With DFT-PBEsol, we obtain for ZrWSi (Pnma) a DOS near E_F (about ±0.4 eV) of 0.413 states/eV per atom.
With DFT-PBEsol, we obtain for the point defect Bi(Cu) (site 1 of 2) in BaCu3O4 (Cmmm, #65) (16.7% Bi doping) a DOS near E_F (about ±0.4 eV) of 0.306 states/eV per atom, a spin polarisation near the Fermi level of -15.86 %, a total spin magnetic moment of the cell of 1.766 μ_B and a maximum site-projected spin moment of 0.343 μ_B.
Calculations on a neutral Sb vacancy in half-Heusler NiMnSb (F-43m) (24-atom cell) with AM05 yield a DOS near E_F (about ±0.4 eV) of 0.419 states/eV per atom, a spin polarisation near the Fermi level of 30.73 %, a total spin magnetic moment of the cell of 32.2 μ_B and a maximum site-projected spin moment of 3.724 μ_B.
Calculations on NbPt3 (I4/mmm, #139) with DFT-PBEsol yield a DOS near E_F (about ±0.4 eV) of 0.558 states/eV per atom, a modulus of rigidity (Hill average) of 122.6 GPa, a Young's modulus (Voigt–Reuss–Hill average) of 321.4 GPa, a c11 of 394.4 GPa, a c12 of 229.1 GPa and a c13 of 226.8 GPa.
With DFT-r2SCAN, we obtain for the point defect Zn(Cu) in YbCuBi (Cmc2_1, #36) (1-in-8 replacement) (remark: doubtful) a DOS near E_F (about ±0.4 eV) of 1.795 states/eV per atom.
With OFR2, we obtain for Co3Tl2O8 (C2/m) a DOS near E_F (about ±0.4 eV) of 0.642 states/eV per atom, a spin polarisation near the Fermi level of -27.50 % and a maximum site-projected spin moment of 0.312 μ_B.
With DFT-HSE06, we obtain for In8N4P2SbAs (Cm, #8) a DOS near E_F (about ±0.4 eV) of 0.096 states/eV per atom.
Calculations on Mo2IrPt5 (Amm2, #38) with DFT-PBEsol yield a DOS near E_F (about ±0.4 eV) of 0.916 states/eV per atom and a mixing enthalpy with respect to P63/mmc MoIr3 and P63/mmc MoPt3 of 32.59 meV per atom.
With mBEEF, we obtain for the point defect Mn(Co) in L10 CoPt (P4/mmm, #123) (12.5% Mn doping) a DOS near E_F (about ±0.4 eV) of 0.742 states/eV per atom, a spin polarisation near the Fermi level of -51.58 %, a total spin magnetic moment of the cell of 21.01 μ_B and a maximum site-projected spin moment of 3.887 μ_B.
Calculations on the point defect Cl(O) (site 2 of 3) in Ba3Ru2O7 (I4/mmm, #139) (14.3% Cl doping) with DFT-r2SCAN yield a DOS near E_F (about ±0.4 eV) of 0.341 states/eV per atom, a spin polarisation near the Fermi level of -51.95 %, a total spin magnetic moment of the cell of 3.238 μ_B and a maximum site-projected spin moment of 1.317 μ_B.
With DFT-PBEsol, we obtain for TiCrAl6 (P4/mmm, #123) a DOS near E_F (about ±0.4 eV) of 0.490 states/eV per atom, a spin polarisation near the Fermi level of 7.68 % and a maximum site-projected spin moment of 1.768 μ_B.
With DFT-HSE06, we obtain for Y3Au2Al7 (R-3m, #166) a DOS near E_F (about ±0.4 eV) of 0.290 states/eV per atom.
Calculations on the neutral point defect C(i) in GeSi7C2 (R3m, #160) (supercell of 30 atoms) with TM yield a DOS near E_F (about ±0.4 eV) of 0.133 states/eV per atom.
With DFT (LDA), we obtain for B19 TiAu a DOS near E_F (about ±0.4 eV) of 1.263 states/eV per atom, a spin polarisation near the Fermi level of 2.96 % and a maximum site-projected spin moment of 0.385 μ_B. As measured, TiAu (Pmma) has an ordered moment of 0.15 μB (orthorhombic Pmma, for Ti, neutron diffraction).
Calculations on a neutral W-on-Ni antisite (site 3 of 3) in WNi7 (P-6m2) (24-atom cell) with r²SCAN-L (remark: doubtful: the average over energy may be far from the value at the Fermi level itself, and can even change the other way) yield a DOS near E_F (about ±0.4 eV) of 1.164 states/eV per atom.
With DFT-r2SCAN, we obtain for vanadium replacing Mn in MnFeIr2Co2Ga2 (P-4m2, #115) (1-in-4 replacement) a DOS near E_F (about ±0.4 eV) of 0.319 states/eV per atom, a spin polarisation near the Fermi level of 30.17 %, a total spin magnetic moment of the cell of 34.53 μ_B and a maximum site-projected spin moment of 3.570 μ_B.